DFT results

When In<sub>2</sub>YAlN<sub>4</sub> in No. 6 is calculated with HSE06, the calculated smallest direct gap is 1.710 eV.
We ran PBEsol on Pb<sub>2</sub>SnS<sub>2</sub>Se in No. 44 and found that its energy of formation is -0.51 eV/atom.
We ran PBEsol on Mg<sub>5</sub>Zn<sub>2</sub>O<sub>7</sub> in No. 12 and found that its energy of formation is -2.37 eV/atom.
When Hf<sub>2</sub>Au in No. 139 is calculated with PBEsol, the lowest optical phonon at the zone centre (negative if imaginary) is 83.87 cm⁻¹.
We ran rigid-ion Morse (force field) on Sn2GeSiO8 in Pm (+1.5% biaxial strain in the (001) plane) and found that its volume is 10.5 Å³/atom.
We ran vdW-DF-C09 on Hf1 O6 Ru1 Sr2 in #12 and found that its energy of formation is -2.95 eV/atom.
When Li<sub>6</sub>CSe in No. 166 is calculated with AM05 (remark: doubtful: the gap is so narrow that the bands may be inverted), the mean electron mass is 0.41 m_e.
When EuSmPt2Ge2 in Pmmn is calculated with PBE+U, the volume is 21.3 Å³/atom.
When a 2D slab of boron antimonide is calculated with LDA, the lowest optical phonon at the zone centre (negative if imaginary) is 137.1 cm⁻¹.
When ScAlSi<sub>2</sub>O<sub>7</sub> in No. 5 (+1.5% (100) biaxial strain) is calculated with PBE, the energy relative to the unstrained cell is 3.422 meV/atom and the mean in-plane stress, positive in tension is 3.651 GPa.
We ran PBEsol on ordered Hf<sub>0.25</sub>Zr<sub>0.75</sub>O<sub>2</sub> in No. 121 and found that its volume is 11.0 Å³/atom.
We ran PBE+U on BaEu2Rh4Ge16 in I4/mmm and found that its energy of formation is -0.39 eV/atom.
We ran LDA on ScBN<sub>2</sub> in No. 187 (cell parameters taken from AlBN<sub>2</sub>) and found that its density of states within about 0.2 eV of the Fermi level is 0.388 states/eV per atom and its mean Fermi velocity is 2.824 10⁵ m/s.
When GaNbZr2H6 in Amm2 (at 1.5 GPa) is calculated with rVV10, the volume is 10.6 Å³/atom.
We ran HSEsol on a 2D slab of InSbSe<sub>3</sub> and found that its calculated smallest direct gap is 1.655 eV.
When willemite-II trisilicon tetranitride (uniaxial [111] strain of -2%) is calculated with GFN1-xTB (tight binding) (remark: without LO-TO splitting), the top optical phonon is 770 cm-1. Experiment gives unstrained Si3N4 (beta, P63/m) a highest zone-centre phonon of 1045 cm⁻¹ (ceramic, 300 K, micro-Raman).